Computed values

[AMSET without the carriers' screening of phonons (r2SCAN's bands fitted to HSE06's, with spin-orbit coupling)] Au2CuTaTe4 [P-42m, No. 111], temperature: 600, bands: hse06, carriers: electrons, doping: 19: AMSET-calculated electron mobility μ_e at 600 K = 22 cm²/(V s), second-best-axis μ_n at 600 K computed with AMSET = 20 cm²/(V s), relative contribution of polar optical phonons to electron scattering in the pure crystal at 600 K = 87 %, inverse electron lifetime due to polar phonons in the impurity-free crystal at 600 K = 51.0 per ps, μ_e (n = 10¹⁹ cm⁻³, 600 K, AMSET) = 15 cm²/(V s), σ (AMSET, n_e = 10¹⁹ cm⁻³, T = 600 K) = 25 S/cm
[r2SCAN+U] KTaSb2O6 [Pa-3]: magnetic moment per atom = 0.00 μB/atom
[Meep, on r2SCAN] GeIrTe [P2_13, No. 198]: contrast of the reticle's dense line/space pattern = 93.3 %, mask-induced best-focus difference between two pitches = 8.0 nm
[r2SCAN] (10-13) B4HfLu surface [P6/mmm, No. 191]: E_vac − E_F = 3.32 eV
[r2SCAN] Re3CoO [P-3m1]: K_0 = 119 GPa
[r2SCAN] Ca3SbBO3 [P63/mmc]: magnetic moment per atom = 0.00 μB/atom
[PBEsol] N-phase NaNbO3: magnetic moment per atom = 0.00 μB/atom
[HSE06+D3] beta-Cl2Mg [P-3m1, No. 164]: theoretical energy gap = 7.03 eV; vs experiment: Cl2Mg (R-3m): band gap = 9.2 eV
[r2SCAN+U] LuO6TaV2 [R3, No. 146]: magnetic moment per atom = 0.00 μB/atom
[Meep, on r2SCAN with the gap of HSE06] Sc2PtAuSiSb [R3m]: wire-grid extinction ratio (ER) at λ = 365 nm = 38.8 dB, wire grid polarizer transmission (365 nm) = 63 %
[a photodiode's simulation (drift-diffusion, with HSE06's gap and AMSET on r2SCAN's bands)] gamma-Bi2MoO6: bandwidth-efficiency product = 0.00 GHz, QE (λ = 430 nm) = 0.00 %
[r2SCAN+D4] PtTe [R-3m, No. 166]: atomic volume = 24.4 Å3/atom; vs experiment: volume = 22.65 Å³/atom (diffraction)
[r2SCAN+rVV10] S5Sb4Se [Pmn2_1, No. 31]: ρ = 4.81 g/cc, energy above the lowest-energy combination of other phases = 6 meV atom⁻¹, energy of cohesion = 3.24 eV/atom
[r2SCAN, harmonic] Li2MgNiO4 [P2/c, No. 13]: lowest Γ-point optical phonon frequency (r2SCAN, negative if imaginary) = 198 cm⁻¹, highest optical phonon frequency at the Gamma point calculated with r2SCAN without LO/TO splitting = 626 cm⁻¹, r2SCAN frequency of the softest cell-doubling mode (imaginary shown as negative) = 94 cm⁻¹, largest-magnitude imaginary frequency in the r2SCAN phonon spectrum (shown as negative, 0 if none) = 0 cm⁻¹, ω_max (r2SCAN) = 672 cm⁻¹, mean vibrational frequency from the r²SCAN functional = 415 cm⁻¹
[r2SCAN+rVV10] MgGa2Se4 [I-4]: magnetic moment per atom = 0.00 μB/atom
[a thermal average over PBEsol's bands (fitted to HSE06's)] 4H-CSi: conduction-band conductivity mass m*_σ based on HSE06 band energies = 0.360 m0
[DD-r2SCANH with spin-orbit coupling] As4CdGa6Se4 [F-43m, No. 216]: theoretical energy gap = 0.76 eV
[HSE06] Co3O6Y [C2/c, No. 15]: maximum directional lattice thermal conductivity κ_lat at T = 300 K (BTE with HSE06 force constants) = 41.06 W/mK
[r2SCAN+rVV10] P2Sc3Te [P-3m1, No. 164]: rigidity modulus = 64 GPa, elastic modulus (E) = 156 GPa
[Boltzmann equation in PET-OMat, on a structure that the potential relaxed and DFT didn't] Mg3MnO4 [Pm-3m, No. 221], temperature: 300: mean phonon thermal conductivity κ_ph at 300 K from the Peierls-Boltzmann equation with a learned interatomic potential = 17.16 W/mK, lattice thermal conductivity along the most conductive direction at 300 K from the Boltzmann transport equation with a machine-learned potential = 17.16 W/mK, lowest directional lattice thermal conductivity at 300 K from the Boltzmann transport equation with a machine-learning interatomic potential = 17.16 W/mK, anisotropy factor κ_lat(max)/κ_lat(min) at T = 300 K from the BTE with MLIP force constants = 1.00, mean phonon thermal conductivity κ_ph at 300 K for isotopically pure material (Boltzmann transport, machine-learned force field) = 17.51 W/mK, average phonon linewidth-to-frequency ratio at 300 K from the Boltzmann transport equation with a machine-learned interatomic potential = 1.92 %
[r2SCAN] Ni14O15 [I4/m, No. 87]: K_0 = 208 GPa
[G0W0 from r2SCAN] HfW3 [Immm]: excited-electron lifetime at 2 eV from one-shot GW = 13.5 fs, hot-electron inelastic mean free path at 2 eV calculated with G0W0 = 7.6 nm, hot-electron inelastic mean free path at 5 eV calculated with G0W0 = 1.1 nm, quasihole lifetime at 2 eV from one-shot GW = 6.0 fs, hole IMFP at 2 eV (G0W0) = 1.9 nm
[r2SCAN] GeMoSiV5 [Pmm2, No. 25]: theoretical energy gap = 0.00 eV
[r2SCAN+U+rVV10, with HSE06's ε∞] BCuF5 [P-1, No. 2]: highest Γ-point phonon frequency including LO–TO splitting = 1181 cm⁻¹, total bandwidth of hyperbolic dispersion = 305 cm⁻¹